Mo3Ag2(100) surface (space group C2/m, no. 12), 20.4 Å thick film by r2SCAN -> vacuum work function 4.02 eV
ordered Zr0.5Ti0.5Si(100) surface (space group Pmn2_1, no. 31), 3.7 Å thick film by PBEsol -> vacuum work function 4.08 eV
corundum-type Rh2O3(0001) surface, 4.7 Å thick film by PBE -> vacuum work function 5.15 eV
Mo3InSe3(0001) surface (space group P6_3/m, no. 176), 4.5 Å thick film by PBEsol -> vacuum work function 4.63 eV
WCu5(10-10) surface (space group P6_322, no. 182), 11.6 Å thick film by SCAN -> vacuum work function 4.24 eV
WAlAs(110) surface (space group I4mm, no. 107), 11.6 Å thick film by PBE -> vacuum work function 4.08 eV
CoCu4, (100)-oriented film, around 7 Å thick, {211} surface in the parent cubic setting by PBEsol -> vacuum work function 4.80 eV
ordered W0.5Mo0.5Si2(100) surface (space group C2/m, no. 12), 3.9 Å thick film by PBE -> vacuum work function 4.48 eV
CoNiSi2(110) surface (space group Pmm2, no. 25), 4.4 Å thick film by PBE -> vacuum work function 4.91 eV
TiSSe (space group P3m1, no. 156), atomically thin sheet, layer count 1 by r²SCAN+D3(BJ) -> vacuum work function 5.48 eV
NbBiCl (space group P3m1, no. 156), atomically thin sheet, thickness of 3 layers by LDA (remark: doubtful) -> vacuum work function 4.11 eV
hcp Cu(0001) surface (space group P6_3/mmc, no. 194), 6.2 Å thick film by revPBE -> vacuum work function 4.57 eV; vs observed: Cu (Fm-3m): work function 4.47 eV (mean of several measurements)
2H-TaS2, atomically thin sheet, thickness of 3 layers by r2SCAN -> vacuum work function 6.10 eV; vs observed: TaS2 (P63/mmc): work function 5.6 eV
WMoTe4 (space group Pmn21), sheet, 2 layers by PBE+D3(BJ) -> vacuum work function 4.39 eV
rock-salt LuBi (space group Fm-3m), (001) surface, 18.4 Å film by PBEsol -> vacuum work function 4.12 eV
TiVW2N2 (space group Imm2), (100) surface, 6.3 Å film by PBE -> vacuum work function 3.95 eV